Calculated properties

With r²SCAN, we obtain for C10H7ClN4 (P-1) a band gap Eg neglecting spin-orbit coupling (r2SCAN) of 2.87 eV.
With r²SCAN, we obtain for Sr2AgAuO4 (C2/m) a band gap Eg neglecting spin-orbit coupling (r2SCAN) of 1.71 eV.
With r²SCAN, we obtain for Tl3NbBr2F6 (P-3m1) a band gap Eg neglecting spin-orbit coupling (r2SCAN) of 2.27 eV.
With r²SCAN, we obtain for K2Sn(SO4)2 (R-3m) a band gap Eg neglecting spin-orbit coupling (r2SCAN) of 4.41 eV.
With r²SCAN, we obtain for CsCeS2F (P2_1/m) a band gap Eg neglecting spin-orbit coupling (r2SCAN) of 1.47 eV.
Calculations on C9H14Br4 (P-1) with r²SCAN yield a band gap Eg neglecting spin-orbit coupling (r2SCAN) of 3.75 eV.
Calculations on CaGe7N10 (Pc) with r²SCAN yield a band gap Eg neglecting spin-orbit coupling (r2SCAN) of 2.75 eV.
Calculations on ordered K1.5Li1.5As (R-3m) with r²SCAN yield a band gap Eg neglecting spin-orbit coupling (r2SCAN) of 1.44 eV.
Calculations on Sr4PBr5 (C2/m) with r²SCAN yield a band gap Eg neglecting spin-orbit coupling (r2SCAN) of 2.33 eV.
Calculations on NaAuF5 (P-1) with r²SCAN yield a band gap Eg neglecting spin-orbit coupling (r2SCAN) of 2.14 eV.
With r²SCAN, we obtain for LaAc3Al4O12 (R-3m) a band gap Eg neglecting spin-orbit coupling (r2SCAN) of 4.50 eV.
Calculations on cubic double perovskite Sr2InSbO6 with r²SCAN yield a band gap Eg neglecting spin-orbit coupling (r2SCAN) of 2.24 eV. Measurements on Sr2InSbO6 (P21/c) find a band gap of 4.2 eV (powder, diffuse reflectance).
With r²SCAN, we obtain for KTeO2Br (P2_1/m) a band gap Eg neglecting spin-orbit coupling (r2SCAN) of 2.90 eV.
With r²SCAN, we obtain for FrLaZnSe3 (Cmcm) a band gap Eg neglecting spin-orbit coupling (r2SCAN) of 2.54 eV.
Calculations on LiRhZrO4 (Imma) with r²SCAN yield a band gap Eg neglecting spin-orbit coupling (r2SCAN) of 1.55 eV.
With r²SCAN, we obtain for MgB2C2 (Pnnm) a band gap Eg neglecting spin-orbit coupling (r2SCAN) of 1.58 eV.